Computed values

rMS-RPBEl predicts that Sb substituting for Se (site 3 of 3) in BaSe3 in Pc (1 in 24) has a calculated largest spacing between adjacent energy levels near the Fermi level of 0.685 eV and a calculated HOMO-LUMO energy gap ΔEHL of 0.000 eV. Measurements on undoped BaSe3 (P-421m) find a band gap of 1.6 eV (powder, optical absorption edge).
HSE06 predicts that a Pb dopant on a Ge site (Pb(Ge)) (6-fold site) in BaGe₇P₁₂ in R-3, no. 148 (x_Pb = 14.3%) has a calculated largest spacing between adjacent energy levels near the Fermi level of 1.208 eV and a calculated HOMO-LUMO energy gap ΔEHL of 1.208 eV. Experimentally, undoped BaGe7P12 (R-3) has a band gap of 1.6 eV (powder, diffuse reflectance).